First-principles data

Formula & Space group & Functional & V/N [Å3/atom] & experiment \\
\hline
ordered Si0.375Ge0.625 & P-43m & GGA-PBEsol & 21.6 & - \\
BaGa2As2 & P21/c & GGA-PBE & 26.9 & volume 25.62 Å³/atom (200 K, diffraction) \\